| compound | space group | case | method | remark | result | experiment |
|---|---|---|---|---|---|---|
| AcRh6Sn4 | P-6m2 | - | the Boltzmann equation for a metal (on r2SCAN's electron-phonon coupling, with PBEsol's spin-orbit correction) | - | electron mean free path λ at 300 K (r2SCAN, with any SOC correction) 9.1 nm; resistivity due to electron-phonon scattering at 300 K 26.31 micro-ohm cm; r2SCAN resistivity of a square wire of width 8 nm at 300 K, including any spin-orbit correction 51.7 micro-ohm cm; τ_Drude (300 K, r2SCAN, SOC-corrected where applicable) 18.1 fs; resistivity anisotropy ρ_max/ρ_min (r2SCAN, with any spin-orbit correction) 1.19; minimum over directions of the phonon-limited resistivity ρ at 300 K (r2SCAN, with SOC correction if any) 24.90 micro-ohm cm | - |
| BiLaSe3 | Cmcm | - | r2SCAN+rVV10 | - | magnetic moment 0.00 μ_B/atom | - |
| AlZnAsS | R3m | - | HSE06+D3 | - | volume 20.7 A^3/atom | - |
| RuSb | Pnma | - | r2SCAN | - | compression modulus 158 GPa | - |
| ordered Hf0.25Zr0.75N | Pm-3m | spin-orbit: if heavy | Ziman's formula (on r2SCAN's electron-phonon coupling, with PBEsol's spin-orbit correction) | - | temperature coefficient of the phonon-limited resistivity at 300 K (r2SCAN, with any spin-orbit correction) 0.417 % per K | - |
| HfCa4O6 | R-3c | temperature: 300, mass of: Ca, mass: 87.6 | Boltzmann equation in the hybrid HSE06, with Ca's mass set to 87.6 | - | HSE06 Boltzmann-transport mean phonon thermal conductivity at 300 K with mass substitution on one element 1.88 W m-1 K-1; largest principal value of the HSE06 BTE lattice thermal conductivity tensor at 300 K after mass substitution on one element 2.62 W m-1 K-1; lowest directional κ_L at 300 K from the HSE06 phonon Boltzmann transport equation with one element's mass modified 1.51 W m-1 K-1; lattice thermal conductivity anisotropy ratio κ_max/κ_min at 300 K (BTE, HSE06, one element's mass changed) 1.74; isotopically pure κ_lat at 300 K (orientational average, phonon BTE, HSE06, mass substitution on one element) 1.88 W m-1 K-1; average fractional linewidth Γ/ω at T = 300 K from the HSE06 phonon BTE with a fictitious mass for one atomic species 5.67 % | - |
| GeAs4Te7 | P-3m1 | - | r2SCAN+D4 | - | compression modulus 35 GPa | - |
| Ga8Sb7As | F-43m | - | r2SCAN+rVV10 | - | ρ 5.57 g cm⁻³; E_hull (compound itself excluded from the hull) 14 meV per atom; cohesion energy 3.15 eV atom⁻¹; electronic DOS g(E_F) 0.00 per eV per atom | - |
| MgCaF4 | C2/c | - | an optimally tuned hybrid | - | theoretical band gap E_g 12.75 eV | - |
| Mg2NiNb2O8 | C2/c | (311) surface | r2SCAN | - | surface energy σ 1.19 J m⁻² | - |
| WZnO4 | P2/c | - | HSE06 | - | volume 11.1 A^3/atom | volume 11.07 Å³/atom (293 K, diffraction) |
| Ca3NaSi2N5 | C2/c | - | r2SCAN | - | magnetic moment 0.00 μ_B/atom | - |
| MnBO3 | C2/c | temperature: 300 | Boltzmann equation in PET-OMat, on a structure that the potential relaxed and DFT didn't | without scattering by spins | BTE-calculated LTC along the b axis at 300 K using a machine-learning force field (MLFF) 16.12 W m-1 K-1; c-axis lattice thermal conductivity at 300 K from the Boltzmann transport equation with a machine-learned potential 7.26 W m-1 K-1 | - |
| TeO2 | P212121 | - | rev-vdW-DF2 | - | magnetic moment 0.00 μ_B/atom | - |
| Cu3AsSe4 | I-42m | - | r2SCAN | - | κ-weighted median phonon MFP (r2SCAN, BTE, 300 K) 69.9 nm; four-phonon contribution to the total scattering rate of heat-carrying phonons at 300 K (BTE, r2SCAN) 13.7 % | - |
| BeMo | Pm-3m | - | r2SCAN, from the Fermi surface | - | directionally averaged Drude plasma energy 7.80 eV | - |
| GaInSeS2(0 1 0) | Cmc21 | - | r2SCAN | - | surface energy σ 0.03 J m⁻² | - |
| Ni3Fe4 | P-1 | - | PBEsol | - | average phonon-limited current spin polarization 91 %; largest phonon-limited transport spin polarisation along any direction 92 %; magnitude of the mean phonon-limited current spin polarization 91 %; phonon-limited electrical resistivity at 300 K in the lowest-resistivity direction 4.33 micro-ohm cm | - |
| Bi3SbSe6 | P21/m | - | HSE06 | - | theoretical minimum direct band gap 1.50 eV | - |
| Co21Nd5B4 | P6/mmm | - | r2SCAN+DMFT at 600 K with a fixed double counting, paramagnetic, with an assumed rate for phonons | - | dc resistivity ρ at T = 600 K (DMFT) 90 micro-ohm cm | - |
| InNdO3 | Pnma | - | r2SCAN | 4f moments left out | magnetic moment 0.00 μ_B/atom | - |
| CuY5Te4 | I4/m | - | r2SCAN | - | compression modulus 58 GPa | - |
| WTiSe | P4/nmm | - | r2SCAN | - | volume 18.0 A^3/atom | - |
| Zn2Sn2Sb3P | C2 | (001) surface | r2SCAN | - | surface energy σ 0.54 J m⁻² | - |
| InNaCl4 | P2/c | carriers: electrons | PBEsol, with the gap widened to HSE06's | - | electronic part of the relative permittivity after widening the bandgap to that of HSE06 2.9; static relative permittivity ε_r with the bandgap opened to match HSE06 7.2 | - |
| Al2GeSe | I-42d | - | a fit to the RPA's screening (on r2SCAN's bands) | - | inverse screening radius 1.15 Å⁻¹ | - |
| beta-Al2TiO5 | Cmcm | temperature: 300 | HSE06 | - | κ_L along the highest-κ_L direction (BTE, HSE06, 300 K) 12.59 W m-1 K-1; mean lattice contribution to the thermal conductivity at 300 K with all elements monoisotopic (Boltzmann equation, HSE06) 11.46 W m-1 K-1; fraction of the scattering of heat-carrying phonons arising from four-phonon (4ph) processes in an HSE06 Boltzmann transport calculation at 300 K 9.7 %; Λ at κ_cum/κ_L = 0.5 (HSE06 phonon BTE, 300 K) 99.4 nm; lattice contribution to the thermal conductivity along b at 300 K (Boltzmann transport, HSE06 hybrid functional) 12.59 W m-1 K-1; c-axis κ_l at T = 300 K obtained by solving the BTE at the HSE06 level 11.34 W m-1 K-1 | thermal conductivity 2 W/(m K) (orthorhombic, ceramic, 293 K) |
| Hf4NiAs | I422 | (211) surface, no spin | r2SCAN | - | surface energy σ 1.91 J m⁻² | - |
| HgCa3O4 | Pmmn | - | AMSET without the carriers' screening of phonons (r2SCAN's bands fitted to HSE06's, with spin-orbit coupling) | - | μ_p at 900 K from AMSET 1 cm2/V·s; peak thermoelectric power factor (PF) for holes calculated with AMSET at 900 K 7.8 μW/(cm K²); S (AMSET, p = 10¹⁹ cm⁻³, T = 900 K) 593 μV/K; maximum p-type thermoelectric figure of merit at 900 K (assumed κ_L) 0.55; second-best-axis μ_p at 900 K computed with AMSET 0.0 cm2/V·s; intrinsic hole–polar-phonon scattering rate at 900 K 904.6 per ps | - |
| Pd2BiTe3 | P-3m1 | - | r2SCAN+rVV10 | - | formation energy from the elements -0.33 eV atom⁻¹ | - |
| KSbB2O6 | Cc | - | Boltzmann equation in r2SCAN | - | wave-like tunneling fraction of the lattice thermal conductivity at 300 K from the Boltzmann transport equation with r2SCAN 20.64 %; max/min LTC anisotropy at 300 K (DFT-r2SCAN + BTE) 1.72; κ_lat along the lowest-conductivity axis (T = 300 K, BTE, r²SCAN) 1.51 W m-1 K-1; mean phonon Γ/ω at 300 K (r2SCAN BTE) 4.37 %; avg. lattice thermal conductivity (LTC) at 300 K with the r2SCAN meta-GGA 1.93 W m-1 K-1 | - |
| MnP-type PdGe | Pnma | - | r2SCAN, from the Fermi surface | - | directionally averaged Drude plasma energy 5.13 eV | - |